Simulation summary

crystal; space group; functional; mean atomic volume [Å^3/atom]; lab value
sodium indium sulfide (NaInS2); I-42d, tetragonal; PET-MAD-S 1.6 (machine-learned potential); 26; NaInS2 (R-3m): volume = 20.76 Å³/atom (diffraction)
Ni2Cu3Al3; P4mm; DFT (r2SCAN); 12; -